Calculated properties

r²SCAN+rVV10 run on LuVO4 in C2/c, Na substituting for V, 1 in 4 finished: net spin moment of the cell = 4 μB, largest spin moment on one atom = 0.781 μB
optB88-vdW run on TiRuRhAl in F-43m, (110) surface, 6.4 Å film (remark: doubtful: it includes the strain energy of another functional's geometry) finished: surface energy = 2.50 J/m²
HSE06 run on Co2NiTe6 in P-31m, sheet, 1 layer (remark: doubtful: the k-mesh, or the interpolation on it, may be too coarse) finished: density of states within about 0.2 eV of the Fermi level = 0.287 states/eV per atom
PBEsol run on ScGaAl in P-6m2, Zn substituting for Ga, 1 in 12 finished: substitution energy = 0.17 eV
LDA run on Cs3H2F in I4/mmm, (100) surface, 10.8 Å film (remark: doubtful: it includes the strain energy of another functional's geometry) finished: surface energy = 0.28 J/m²
PBEsol run on hexagonal Ti4Al3 in P6_3/m finished: volume = 16.0 Å³ per atom
r2SCAN run on tetragonal RuAl5 in I4/mcm, Pt_Ru defect, 1 in 8 finished: density of states within about 0.4 eV of the Fermi level = 0.385 states/eV per atom
PBEsol run on CoCu4, (0001)-oriented film, about 10 Å thick ({111} on the underlying cubic axes), with Fe for the outermost Cu finished: calculated band gap = 0.00 eV
PET-MAD-S 1.6 (machine-learned potential) run on rhombohedral Sr2Ir3Rh in R-3m finished: elastic constant C44 = 50.25 GPa, Poisson's ratio (Hill average) = 0.348, longitudinal speed of sound in a polycrystal = 4.050 km/s, transverse speed of sound in a polycrystal = 1.953 km/s, elastic Debye temperature = 244.8 K
HSE06+D3(BJ) run on triclinic Mg2VI6 in P-1, S_I defect (next to 3 Mg), 1 in 24 (remark: doubtful) finished: calculated widest gap near the Fermi level = 1.228 eV
r2SCAN run on rhombohedral Mg4NiCu2 in R-3m, Zn_Ni defect, 1 in 4 finished: density of states within about 0.4 eV of the Fermi level = 0.335 states/eV per atom
PET-OMat-S (machine-learned potential) run on trigonal NaGeBiTe3 in P3m1, neutral Bi_i defect, 24-atom cell, from the pure elements finished: formation energy = 2.39 eV
HSE06 run on Ta2WTiC4, (100) film, about 9 Å thick, with V for the outermost Ti finished: work function = 3.71 eV
r2SCAN run on triclinic Ca3NiGa3 in P-1, Pd_Ni defect, 1 in 4 finished: substitution energy = -1.00 eV
r2SCAN run on tetragonal VRu3Ge2 in P4/mmm, (101) surface plane, 11.3 Å film finished: surface energy = 2.10 J/m²
r2SCAN run on tetragonal GaAl4N5 in I4/m, (110) surface plane, 9.1 Å film finished: electron affinity = 2.49 eV
r2SCAN run on orthorhombic rubidium iodate in Pmn2_1, (110) surface plane, 10.9 Å film finished: calculated smallest direct gap = 3.574 eV [experimental value: bulk RbIO3 (R3m): band gap 4.0 eV (powder)]
optB88-vdW run on cubic TiNbV4 in F-43m, neutral vanadium antisite on the Nb site, 24-atom cell finished: density of states within about 0.4 eV of the Fermi level = 1.663 states/eV per atom
GAM run on trigonal Sr5Ta2Sb2O15 in P3m1 (remark: doubtful: it includes the strain energy of another functional's geometry) finished: energy of mixing from Sr5Ta4O15 and Sr5Sb4O15 in the P-3m1 structure = -14.55 meV/atom
HSE06+D3 run on rhombohedral CuP2BiSe6 in R-3, freestanding sheet, 2 layers finished: ionization potential = 5.97 eV
optB88-vdW run on rhombohedral Co4Pd in R-3m, (10-11) surface plane, 6.6 Å film finished: calculated band gap = 0.00 eV
PET-OMat-S (machine-learned potential) run on hexagonal Ti2Sn in P6_3/mmc, Nb_Ti defect (14-fold site), 1 in 24 finished: substitution energy = 0.07 eV
HSE06 run on hexagonal Zn4S3Se in P6_3mc, Te_Se defect, 1 in 6 (remark: doubtful: it includes the strain energy of another functional's geometry) finished: substitution energy = 0.92 eV
r²SCAN+rVV10 run on FeCoPt3Ni4 in Cm finished: density of states within about 0.4 eV of the Fermi level = 0.774 states/eV per atom, spin polarisation near the Fermi level = -61.70 %, largest spin moment on one atom = 3.274 μB